Simulation summary

| Formula | Symmetry | Case | Theory | Remark | Result | measured |
|---|---|---|---|---|---|---|
| BaAg2TiSe4 | I222 | -1% biaxial strain in the (010) plane | DFT-PBEsol | doubtful: the gap is so narrow that the bands may be crossed or inverted | theoretical band gap 0.03 eV | - |
| HfTi3O8 | C222 | +2.25% uniaxial strain along [100] | DFT (LDA) | - | energy relative to the unstrained cell 2.886 meV/atom; uniaxial stress, positive in tension 3.576 GPa | - |
| PdPtSi2 | Pmn21 | -1% uniaxial strain parallel to [100] | DFT-PBEsol | - | lattice constant a 3.524 Å; lattice constant b 5.565 Å; lattice constant c 5.992 Å; density 10.11 g/cm³; mean distance to the nearest neighbour 2.425 Å; shortest distance from Pt to its first shell of neighbours 2.433 Å | - |
| Ti2LaKO6 | P4/mmm | biaxial ε_∥ = -0.8%, (001) plane | AM05 | doubtful | mean electron mass 0.60 electron masses | - |
| ZnPbTe2 | P3m1 | - | r2SCAN+rVV10 | - | mean electron mass 0.32 electron masses | - |
| VZrS4 | P-3m1 | - | DFT (LDA) | doubtful: it includes the strain energy of another functional's geometry | energy of formation -1.28 eV per atom | - |
| FeCo2NiB4 | Pm | -4.5% biaxial strain in the (100) plane | MACE-MPA-0 (machine-learned potential) | - | energy relative to the unstrained cell 48.37 meV/atom; mean in-plane stress, positive in tension -23.05 GPa | - |
| WTiO5 | I4mm | at 9 gigapascals | DFT-PBE | - | volume 16.5 Å³ per atom | - |
| Al2Bi2As3Cl3 | - | two-dimensional structure | DFT-r2SCAN | doubtful | electron affinity 4.19 eV | - |
| Zn2RbBO3H2 | R32 | - | PBEsol+D3 | doubtful: it includes the strain energy of another functional's geometry | energy of formation -1.36 eV per atom | - |
| ordered Sc0.5Al0.5N | P3m1 | - | DFT-PBE | - | density 3.310 g/cm³; mean distance to the nearest neighbour 1.969 Å; lattice constant a 3.316 Å; lattice constant c 15.80 Å; mean distance from the Sc site to its 4 nearest neighbours 2.066 Å | - |
| InLa2ScO6 | R3 | - | r2SCAN0 | - | theoretical smallest direct gap 6.854 eV | - |
| Ni2IrTiSi4 | Pm | in the unit cell of TiIrPd2Si4 | DFT-PBEsol | - | density of states within about 0.2 eV of the Fermi level 0.349 states/eV per atom | - |
| NbRuO4 | Cmmm | - | AM05 | - | net moment 0.14 μB per atom | - |
| Pd2Ag2Au | Aea2 | - | DFT-PBE | doubtful: it includes the strain energy of another functional's geometry | energy of formation 0.13 eV per atom | - |
| VTiP2 | Imm2 | - | DFT (LDA) | - | volume 13.8 Å³ per atom | - |
| B2 AgMg | Pm-3m | - | DFT-PBEsol | - | density of states within about 0.2 eV of the Fermi level 0.280 states/eV per atom; mean Fermi velocity 12.71 10⁵ m/s; shear modulus (Hill average) 31.59 GPa; Young's modulus (Hill average) 82.73 GPa; elastic constant C11 90.13 GPa; elastic constant C12 63.58 GPa | C11 83.8 GPa (single crystal, 300 K, ultrasonic pulse-echo), C12 56.35 GPa (single crystal, 300 K, ultrasonic pulse-echo) |
| RuHfSr2O6 | I4/m | - | WC | - | net moment 0.20 μB per atom | - |
| Al2Ca | P6/mmm | initial space group P-3m1 | DFT-r2SCAN | doubtful | mean Fermi velocity 8.157 10⁵ m/s | - |
| AuInLi6S4 | R-3 | - | DFT-PBEsol | - | density 3.701 g/cm³; mean distance to the nearest neighbour 2.377 Å; lattice constant a 6.508 Å; lattice constant c 17.67 Å; mean distance from the Li site to its 6 nearest neighbours 2.671 Å | - |
| 2H-WSe2 | - | at 0.5 gigapascals | PBEsol0 | - | theoretical band gap 1.93 eV | WSe2 (2H, P63/mmc) at ambient pressure: band gap 1.2 eV (bulk, indirect) |
| Heusler FeRu2Si | - | - | DFT-PBEsol | - | density of states within about 0.2 eV of the Fermi level 0.717 states/eV per atom; mean Fermi velocity 3.174 10⁵ m/s; spin polarisation near the Fermi level 40.40 %; largest spin moment on one atom 2.806 μB | ordered moment 3.7 μB (Heusler, L21/B2, for Fe, 4.2 K) |
| RuPd3 | Pm-3m | - | DFT-r2SCAN | - | shear modulus (Hill average) 88.67 GPa; Young's modulus (Hill average) 234.6 GPa; elastic constant C11 295.4 GPa; elastic constant C12 184.0 GPa; elastic constant C44 121.1 GPa; Poisson's ratio (Hill average) 0.323 | - |
| CdCsIBr2 | P4/mmm | in the unit cell of CsPbIBr2 | DFT-r2SCAN | doubtful | hole mass (harmonic mean over directions) 1.385 m_e | - |
| In2Pd3 | R-3m | - | vdW-DF-C09 | - | theoretical band gap 0.00 eV | - |
| ZrNbCN | P4/mmm | - | DFT-PBEsol | - | lattice constant a 3.168 Å; lattice constant c 4.535 Å; density 7.667 g/cm³; mean distance to the nearest neighbour 2.240 Å; shortest distance from Zr to its first shell of neighbours 2.240 Å; longest distance from Zr to its first shell of neighbours 2.267 Å | - |
| FeBi2AlO6 | R3 | - | DFT-r2SCAN | - | largest spin moment on one atom 4.095 μB | - |
| Ni4TiGeO8 | F-43m | - | DFT-r2SCAN | not the ground state | largest spin moment on one atom 1.636 μB | - |
| simple cubic Bi | Pm-3m | - | DFT (LDA) | - | volume 32.6 Å³ per atom | Bi (R-3m): volume 35.38 Å³/atom (diffraction) |
| SnGeGaSb3Te8 | Pm | -1.2% uniaxial strain parallel to [010] | DFT (LDA) | - | density of states within about 0.4 eV of the Fermi level 0.386 states/eV per atom; uniaxial stress, positive in tension -0.651 GPa | - |
| ordered Sn0.5GeSi1.5N4 | Pm | biaxial ε_∥ = +2.4%, (001) plane | DFT-PBEsol | - | mean electron mass 0.34 electron masses | - |
| HfWO5 | Pmc21 | - | DFT-HSE06 | - | theoretical smallest direct gap 3.829 eV | - |